Th2ZrN3 in P-3m1; DFT (r2SCAN); bulk modulus: 201 GPa
AuAl in C2/m; DFT (r2SCAN); bulk modulus: 117 GPa
NiAl3Si2O10 in Pca21; DFT (r2SCAN); bulk modulus: 159 GPa
Pb7SnTe8 in P-1; r²SCAN+rVV10; bulk modulus: 45 GPa
Pt5Cd3 in Pmmm; DFT (r2SCAN); bulk modulus: 181 GPa
Sr6Nb7O21 in R-3; DFT (r2SCAN); bulk modulus: 194 GPa
Ti3N4 in C2/m; DFT (r2SCAN); bulk modulus: 225 GPa; vs lab value: Ti3N4 (I-43d): bulk modulus 290 GPa (X-ray P-V equation of state in a diamond anvil cell)
HoInTe2 in R-3m; r²SCAN+rVV10; bulk modulus: 34 GPa
CrPO4 in C2/m; DFT (r2SCAN); bulk modulus: 182 GPa
NbMo2ZnN in P4/nmm; DFT (PBEsol); bulk modulus: 214 GPa
Ru3GaGeAs in Amm2; DFT (r2SCAN); bulk modulus: 229 GPa
Pd16B3 in C2/c; DFT (r2SCAN); bulk modulus: 173 GPa
Ac3Pd12ThS16 in Fm-3; DFT (r2SCAN); bulk modulus: 106 GPa
ScAl4N5 in P63mc; DFT (r2SCAN); bulk modulus: 196 GPa
GdZn7Ni11AlO32 in Cm; r²SCAN+U; bulk modulus: 168 GPa
Y10AlGe5 in Amm2; DFT (r2SCAN); bulk modulus: 71 GPa
BaLa2BC2O in Cmcm; DFT (r2SCAN); bulk modulus: 93 GPa
Ca3Dy2Ge3O12 in Ia-3d; DFT (r2SCAN); bulk modulus: 117 GPa
Rb6Al3H4F11 in Pmmm; DFT (r2SCAN); bulk modulus: 27 GPa
Y2Cu2O2(OH)SeS in R3m; r²SCAN+D4; bulk modulus: 84 GPa
LiSc2Te4 in R-3m; r²SCAN+rVV10; bulk modulus: 33 GPa
YHfAu5 in P4/nmm; DFT (r2SCAN); bulk modulus: 137 GPa
Bi2ZrO4Se in P4/mmm; DFT (r2SCAN); bulk modulus: 123 GPa
Zn3Al2Ge3As8 in I-43m; r²SCAN+rVV10; bulk modulus: 72 GPa
Te4S2O13 in Pm; r²SCAN+D4; bulk modulus: 31 GPa
WMoO6 in P21; r²SCAN+U+rVV10; bulk modulus: 49 GPa
Sc5Zr2B13 in Pm; DFT (r2SCAN); bulk modulus: 185 GPa
P4O6S in P21/c; r²SCAN+rVV10; bulk modulus: 12 GPa
CsTa26Nb4S4 in Fmmm; DFT (r2SCAN); bulk modulus: 92 GPa
ScMg2Ni in Cmcm; DFT (r2SCAN); bulk modulus: 57 GPa
Y3Ni2Si2I in P63/mmc; DFT (r2SCAN); bulk modulus: 70 GPa
Sc4Zr9S24 in C2/m; r²SCAN+rVV10; bulk modulus: 44 GPa